According to PET-MAD-S 1.6 (machine-learned potential), intermetallic TiTaNb₅Ru₇ in Amm2, #38 (-2% uniaxial strain along [100]) has a volume of 15.6 Å^3/atom.
At the r2SCAN level, NaO in Pm-3m shows a volume of 10.9 Å^3/atom. Experimentally, NaO (P-62m) has a volume of 12.40 Å³/atom (diffraction).
At the PBEsol level, InAl₃AsBi₃ in Cm, #8 shows a volume of 30.7 Å^3/atom.
According to PBEsol, the tungsten sulfide WS₃ in Pm-3m, #221 has a volume of 25.0 Å^3/atom.
At the PET-OMAD-S (machine-learned potential) level, intermetallic CoNiAl₂ in P4/mmm, #123 (+1.2% biaxial strain in the (100) plane) shows a volume of 11.6 Å^3/atom.
At the WC level, AlB2-type TaB₂ in P6/mmm, #191 shows a volume of 9.1 Å^3/atom. Measurements on TaB2 (P6/mmm) find a volume of 8.98 Å³/atom (diffraction).
At the PBE level, cubic Laves phase Au₂Pb shows a volume of 22.2 Å^3/atom. When it is measured, the volume is 20.75 Å³/atom (diffraction).
According to PBE, the niobium tungsten vanadium oxide Nb₂WVO₈ in C2/m, #12 (remark: not the ground state) has a volume of 11.5 Å^3/atom.